## ZrTaC2 (P4/nmm)
r²SCAN results
density of states within about 0.2 eV of the Fermi level: 0.219 states/eV per atom

## TiAlN2 (P-4m2)
GGA-PBEsol results
density of states within about 0.2 eV of the Fermi level: 0.551 states/eV per atom
mean Fermi velocity: 3.133 10⁵ m/s
shear modulus (Hill average): 83.64 GPa
Young's modulus (Hill average): 220.2 GPa
elastic constant C11: 342.7 GPa
elastic constant C12: 102.3 GPa
experiment: Ti0.5Al0.5N (alloy): Young's modulus = 450 GPa (film, sputtered coating, approximate value, residual stress -1.5 GPa)

## TiW2CN2 (P-6m2)
r²SCAN results
density of states within about 0.2 eV of the Fermi level: 0.228 states/eV per atom

## RuAu (P-6m2)
GGA-PBEsol results
density of states within about 0.2 eV of the Fermi level: 1.508 states/eV per atom
mean Fermi velocity: 3.265 10⁵ m/s
shear modulus (Hill average): 63.72 GPa
Young's modulus (Hill average): 175.9 GPa
elastic constant C11: 351.3 GPa
elastic constant C12: 227.0 GPa

## HfZr2C2N (P3m1)
GGA-PBEsol results
density of states within about 0.2 eV of the Fermi level: 0.173 states/eV per atom
shear modulus (Hill average): 187.9 GPa
Young's modulus (Hill average): 450.6 GPa
elastic constant C11: 497.2 GPa
elastic constant C12: 123.6 GPa
elastic constant C13: 131.5 GPa

## Na (elemental sodium) (Im-3m)
DFT-LDA results
density of states within about 0.2 eV of the Fermi level: 0.432 states/eV per atom
mean Fermi velocity: 10.96 10⁵ m/s
shear modulus (Hill average): 3.03 GPa
Young's modulus (Hill average): 8.19 GPa
elastic constant C11: 10.20 GPa
elastic constant C12: 8.77 GPa
experiment: shear modulus = 2.53 GPa (bcc, 298 K), Young's modulus = 6.8 GPa (bcc), C11 = 7.59 GPa (single crystal, 298 K), C12 = 6.22 GPa (cubic, single crystal, 299 K)

## YB6 (Pm-3m), on the lattice of LaB6
AM05 results
density of states within about 0.2 eV of the Fermi level: 0.125 states/eV per atom

## face-centered cubic platinum
GGA-PBE results
density of states within about 0.2 eV of the Fermi level: 1.787 states/eV per atom
mean Fermi velocity: 4.356 10⁵ m/s
Drude plasma energy (mean over directions): 8.908 eV
resistivity times mean free path, ρλ (mean over directions): 3.457 10⁻¹⁶ Ω m²
experiment: plasma energy = 6.6 eV (300 K, infrared Drude fit)

## TaW2 (I4/mmm)
GGA-PBEsol results
density of states within about 0.2 eV of the Fermi level: 0.387 states/eV per atom
mean Fermi velocity: 8.065 10⁵ m/s
shear modulus (Hill average): 128.8 GPa
Young's modulus (Hill average): 335.9 GPa
Poisson's ratio (Hill average): 0.303
longitudinal speed of sound in a polycrystal: 4.944 km/s

## RhNiAg2 (P4/mmm)
r²SCAN results
density of states within about 0.2 eV of the Fermi level: 1.008 states/eV per atom
mean Fermi velocity: 3.417 10⁵ m/s
spin polarisation near the Fermi level: -64.79 %
largest spin moment on one atom: 0.926 μB

## bcc elemental rubidium
GGA-PBE results
density of states within about 0.2 eV of the Fermi level: 0.899 states/eV per atom
mean Fermi velocity: 7.389 10⁵ m/s
Drude plasma energy (mean over directions): 3.739 eV
resistivity times mean free path, ρλ (mean over directions): 25.67 10⁻¹⁶ Ω m²
experiment: plasma energy = 3.65 eV (from optical plasma edge, core polarisation neglected)

## Y2C (yttrium hypocarbide) (R-3m), -1.5% uniaxial strain along [0001]
GGA-PBE results
density of states within about 0.2 eV of the Fermi level: 0.934 states/eV per atom
mean Fermi velocity: 2.119 10⁵ m/s
energy relative to the unstrained cell: 1.634 meV/atom
uniaxial stress, positive in tension: -1.527 GPa

## CaGe (Cmcm), on the lattice of CaSi
PBE+D3(BJ) results
density of states within about 0.2 eV of the Fermi level: 0.433 states/eV per atom
mean Fermi velocity: 4.190 10⁵ m/s

## AlB2-type yttrium diboride (P6/mmm), at 6 GPa
DFT-LDA results
density of states within about 0.2 eV of the Fermi level: 0.336 states/eV per atom
mean Fermi velocity: 5.852 10⁵ m/s

## epsilon-zirconium(II) hydride (I4/mmm)
r²SCAN results
density of states within about 0.2 eV of the Fermi level: 0.196 states/eV per atom
mean Fermi velocity: 4.567 10⁵ m/s
Drude plasma energy (mean over directions): 3.753 eV
Drude plasma energy (in the basal plane): 3.719 eV
Drude plasma energy (along c): 3.820 eV
resistivity times mean free path, ρλ (mean over directions): 19.42 10⁻¹⁶ Ω m²

## CoAgAl2 (Fm-3m)
r²SCAN results
density of states within about 0.2 eV of the Fermi level: 0.555 states/eV per atom
mean Fermi velocity: 5.383 10⁵ m/s
shear modulus (Hill average): 48.53 GPa
Young's modulus (Hill average): 131.3 GPa
elastic constant C11: 177.0 GPa
elastic constant C12: 135.5 GPa

## TiAl (titanium monoaluminide) (Pnma), on the lattice of TiSi
r²SCAN results
density of states within about 0.2 eV of the Fermi level: 0.740 states/eV per atom

## hexagonal rhenium diboride, at 4 GPa
GGA-PBEsol results
density of states within about 0.2 eV of the Fermi level: 0.208 states/eV per atom
Drude plasma energy (mean over directions): 6.196 eV
Drude plasma energy (in the basal plane): 4.605 eV
Drude plasma energy (along c): 8.530 eV
resistivity times mean free path, ρλ (mean over directions): 10.68 10⁻¹⁶ Ω m²
resistivity times mean free path, ρλ (in the basal plane): 17.08 10⁻¹⁶ Ω m²

## Pd3Cu3Sn2 (P-6m2)
r²SCAN results
density of states within about 0.2 eV of the Fermi level: 0.383 states/eV per atom
shear modulus (Hill average): 45.10 GPa
Young's modulus (Hill average): 122.4 GPa
elastic constant C11: 188.0 GPa
elastic constant C12: 113.3 GPa
elastic constant C13: 111.5 GPa

## gray tin (elemental tin), at 1.5 GPa
PBE+D3(BJ) results
density of states within about 0.2 eV of the Fermi level: 0.048 states/eV per atom

## YAg (Pm-3m)
GGA-PBEsol results
density of states within about 0.2 eV of the Fermi level: 0.652 states/eV per atom
mean Fermi velocity: 5.460 10⁵ m/s
shear modulus (Hill average): 29.25 GPa
Young's modulus (Hill average): 77.74 GPa
elastic constant C11: 101.8 GPa
elastic constant C12: 62.48 GPa
experiment: C11 = 102.4 GPa (300 K, experiment quoted from Morris et al. 2004), C12 = 54 GPa (300 K, experiment quoted from Morris et al. 2004)

## ScPt (Pm-3m), on the lattice of ScCu
rVV10 results
density of states within about 0.2 eV of the Fermi level: 0.648 states/eV per atom
Drude plasma energy (mean over directions): 7.256 eV
resistivity times mean free path, ρλ (mean over directions): 7.105 10⁻¹⁶ Ω m²

## NbIr3 (Pm-3m)
GGA-PBEsol results
density of states within about 0.2 eV of the Fermi level: 0.394 states/eV per atom
mean Fermi velocity: 6.089 10⁵ m/s
shear modulus (Hill average): 221.8 GPa
Young's modulus (Hill average): 549.0 GPa
elastic constant C11: 569.3 GPa
elastic constant C12: 238.7 GPa

## InGaNAs (P3m1)
GGA-PBEsol results
density of states within about 0.2 eV of the Fermi level: 0.336 states/eV per atom

## B2 AuZn (Pm-3m)
DFT-LDA results
density of states within about 0.2 eV of the Fermi level: 0.232 states/eV per atom
mean Fermi velocity: 14.64 10⁵ m/s

## B2 HfOs
revTPSS results
density of states within about 0.2 eV of the Fermi level: 0.145 states/eV per atom

## antifluorite dimagnesium plumbide
WC results
density of states within about 0.2 eV of the Fermi level: 0.092 states/eV per atom

## LiAg2Ge (Fm-3m)
r²SCAN results
density of states within about 0.2 eV of the Fermi level: 0.238 states/eV per atom
mean Fermi velocity: 10.76 10⁵ m/s

## Hf2CuAl (Fm-3m)
optB88-vdW results
remark: doubtful
density of states within about 0.2 eV of the Fermi level: 0.386 states/eV per atom

## Na2Li (I4/mcm)
GGA-PBEsol results
density of states within about 0.2 eV of the Fermi level: 0.491 states/eV per atom
Drude plasma energy (mean over directions): 5.516 eV
Drude plasma energy (in the basal plane): 5.434 eV
Drude plasma energy (along c): 5.675 eV
resistivity times mean free path, ρλ (mean over directions): 14.23 10⁻¹⁶ Ω m²
resistivity times mean free path, ρλ (in the basal plane): 15.09 10⁻¹⁶ Ω m²

## ZrVC2 (P4/mmm)
MS2 results
density of states within about 0.2 eV of the Fermi level: 0.453 states/eV per atom
mean Fermi velocity: 4.242 10⁵ m/s

## alpha-elemental thallium
GGA-PBE results
density of states within about 0.2 eV of the Fermi level: 0.424 states/eV per atom
mean Fermi velocity: 11.34 10⁵ m/s